[HSE06@PBE] ZrSn2S6 (C2/m), (001) in-plane biaxial strain of -0.75%: computed E_g (direct) = 2.112 eV
[HSE06] CdZnO2 (P3m1): computed E_g = 1.5 eV
[LDA+SOC] Nb2V2CN3 (Imm2), +3% uniaxial deformation along [001], cell otherwise fixed: computed E_g = 0.0 eV
[r2SCAN] h-MgO (P63/mmc) (remark: doubtful: it includes the strain energy of another functional's geometry): E_form = -3.0 eV per atom [observed: MgO (Fm-3m): formation enthalpy = -600 kJ/mol, or -3.11 eV/atom (powder, tabulated experimental enthalpy)]
[LDA] Ta4NiAl11 (C222), (001) in-plane biaxial strain of -2%: density of states N(E) averaged over approximately E_F ± 0.4 eV = 0.376 states/eV per atom, E_strain = 14.71 meV atom⁻¹, mean in-plane stress σ_∥ (positive = tensile) = -8.066 GPa
[MACE-MPA-0 (machine-learned potential)] WVN2 (P6_3/mmc), under uniaxial strain of +2.4% in the [11-20] direction: E_strain = 7.181 meV atom⁻¹, applied uniaxial stress (σ > 0 for tension) = 9.953 GPa
[PBEsol] WGeSi (Cm), under uniaxial strain of +1.2% in the [100] direction: maximum distance from Ge to its first-shell neighbors = 2.750 Å, average transverse strain = -0.195 %
[PBE] TaReS2Se2 (P-6m2) (remark: doubtful: it includes the strain energy of another functional's geometry): E_form = -0.6 eV per atom
[HSE06@PBE] HgZnS2 (R3m), (0001) in-plane biaxial strain of +3%: computed E_g (direct) = 1.234 eV
[PET-MAD-S 1.6 (machine-learned potential)] AuIn2Sn2Sb (R3m): cell volume per atom = 27 Å³ per atom
[LDA] WO3 (P4/nmm), (110) in-plane biaxial strain of -3%: computed E_g = 0.5 eV [observed: unstrained WO3 (P21/c): band gap = 2.62 eV]
[SevenNet-0 (machine-learned potential)] Nb2CGe (P6_3/mmc), same cell size and shape as Nb2CIn (remark: without LO-TO splitting): top zone-centre optical mode = 525 1/cm